HSE06@PBE predicts that monoclinic ordered Ga$_{0.5}$Al$_{0.5}$N (C2/m, no. 12) has a calculated lowest direct band-gap energy E$_{dir}$ of 3.462 eV. optB88-vdW predicts that orthorhombic ZnB4In (Pmmm, No. 47) has a ΔH$_{f}$ of 0.43 eV atom⁻¹. PBE predicts that B1 tantalum(IV) carbide has a volume per atom of 11.2 Å3/atom. Experimentally, TaC (Fm-3m) has a volume of 11.04 Å³/atom (diffraction). r²SCAN gives rhombohedral Ta$_{5}$Hf$_{3}$C$_{8}$ (R-3m, no. 166) (in the Ta$_{5}$Nb$_{3}$C$_{8}$ lattice) a density of states N(E) averaged over approximately E$_{F}$ ± 0.4 eV of 0.246 states/eV per atom. PET-OMat-S (machine-learned potential) predicts that orthorhombic HfVO$_{4}$ (Cmmm, no. 65) (uniaxial strain ∥ [001]: -1.5%, transverse dimensions constant) has a strain energy E$_{s}$ of 3.548 meV atom⁻¹ and a uniaxial normal stress (compression negative) of -6.635 GPa. Tersoff (force field) predicts that open-framework elemental silicon (Si24) (remark: without LO-TO splitting) has a highest Γ-point phonon frequency of 558 cm⁻¹. In the lab, Si (Fd-3m) shows a highest zone-centre phonon of 523 cm⁻¹ (298 K, Raman scattering). r²SCAN gives rhombohedral InGaPAs (R3m, no. 160) (ε$_{biax}$ = +3.6% in the (0001) plane, all other strains zero) an average distance from each atom to its closest neighbor of 2.526 Å, a smallest first-neighbour distance of gallium of 2.474 Å and a longest Ga–neighbour distance in the first coordination sphere of 2.564 Å. PBE+D3(BJ) predicts that hexagonal InNbS$_{4}$ (P-6m2, no. 187) (ε$_{biax}$ = +2.4% in the (0001) plane, all other strains zero) has an average distance from each atom to its closest neighbor of 2.564 Å, a smallest first-neighbour distance of niobium of 2.513 Å and a longest Nb–neighbour distance in the first coordination sphere of 2.513 Å. PBE+U predicts that orthorhombic Eu2NdCo3Ga (Cmcm, No. 63) has a ΔH$_{f}$ of -0.09 eV atom⁻¹. PBE predicts that tetragonal ordered RuGe$_{0.5}$Si$_{0.5}$ (P4/mmm, no. 123) has a volume per atom of 13.3 Å3/atom. PBE gives hexagonal TaNb$_{5}$P$_{6}$ (P-6, no. 174) (remark: doubtful) a density of states N(E) averaged over approximately E$_{F}$ ± 0.4 eV of 0.423 states/eV per atom. r²SCAN+rVV10 gives rhombohedral GaAsP$_{2}$Te$_{6}$ (R3, no. 146) a volume per atom of 30.3 Å3/atom. SevenNet-0 (machine-learned potential) gives monoclinic zirconium(IV) oxide (P2$_{1}$/c, no. 14) a volume per atom of 12.2 Å3/atom. Measurements on it find a volume of 11.72 Å³/atom (diffraction). PET-MAD-S 1.6 (machine-learned potential) gives a sheet of Sc2Se2Te (-1.5% biaxial strain in its plane) a strain energy E$_{s}$ of 3.957 meV atom⁻¹ and an avg. in-plane σ$_{2D}$ (tension > 0) of -1.636 N/m. PBE gives Mo (molybdenum) (P = 1.5 GPa) a length of lattice vector a of 3.157 Å, a ρ of 10.13 g cm⁻³, an average distance from each atom to its closest neighbor of 2.734 Å, a smallest first-neighbour distance of molybdenum of 2.734 Å, a longest Mo–neighbour distance in the first coordination sphere of 2.734 Å and a relative change in volume ΔV/V$_{0}$ of -0.567 %. Experiment gives Mo (Im-3m) at ambient pressure a = 3.15 Å. Experiment gives Mo (bc cubic, Im-3m) at ambient pressure a density of 10.2 g/cm³ (293 K). PBE gives rhombohedral ordered AlP$_{0.6}$As$_{0.4}$ (R3m, no. 160) (in the Ga$_{5}$P$_{3}$As$_{2}$ lattice) a directionally averaged hole effective mass (harmonic mean) of 0.344 m0. PBEsol predicts that monoclinic NaPSe$_{2}$ (C2/m, no. 12) has a calculated lowest direct band-gap energy E$_{dir}$ of 0.630 eV. HSEsol gives trigonal TiGeSi$_{2}$O$_{8}$ (P3m1, no. 156) a calculated band gap of 6.14 eV. HSE06@PBE gives orthorhombic KLaHf$_{2}$O$_{6}$ (Amm2, no. 38) a calculated lowest direct band-gap energy E$_{dir}$ of 5.878 eV. PBE predicts that orthorhombic Pb$_{2}$FeNbO$_{6}$ (Amm2, no. 38) (in the Ba$_{2}$FeNbO$_{6}$ lattice) has a magnetization M of 0.44 Bohr magnetons per atom. PBE gives HfSi5C6 (Pm) a m$_{e}$* of 0.45 m0. MACE-MPA-0 (machine-learned potential) predicts that rocksalt indium mononitride (uniaxially strained by +1.5% along [001]) has a lowest ω$_{opt}$(Γ) (< 0 if imaginary) of 136.8 cm⁻¹. PBE predicts that hexagonal CdS (cadmium monosulfide) (P6$_{3}$mc, no. 186) (P = 0.5 GPa) has a calculated band gap of 1.05 eV. Measurements on CdS (phase not stated) at ambient pressure find a band gap of 2.42 eV (direct, bulk). PBE predicts that tetragonal Ca$_{2}$ZnN$_{2}$ (I4/mmm, no. 139) (uniaxially strained by +1.2% along [110]) has a length of lattice vector a of 3.612 Å, a length of lattice vector c of 12.56 Å, a ρ of 3.517 g cm⁻³, an average distance from each atom to its closest neighbor of 2.059 Å, a smallest first-neighbour distance of calcium of 2.390 Å and a longest Ca–neighbour distance in the first coordination sphere of 2.582 Å. Measurements on unstrained Ca2ZnN2 (I4/mmm) find a = 3.583, c = 12.658 Å (powder X-ray diffraction).